GaBi (gallium bismuthide) (P4/nmm, No. 129) was studied in GGA-PBE, where its average volume per atom equals 27.4 Å³/atom.
Within rSCAN, A15 Ta3Ge (Pm-3n) is found to have an average volume per atom of 17.1 Å³/atom.
Ag3Sn (P-6m2) (at 2.5 GPa) was studied in WC, where its average volume per atom equals 18.2 Å³/atom. When Ag3Sn (Pmmn) at ambient pressure is measured, the volume is 18.49 Å³/atom (diffraction).
Within r2SCAN+rVV10, WZrS2Te2 (P-6m2, No. 187) is found to have an average volume per atom of 22.6 Å³/atom.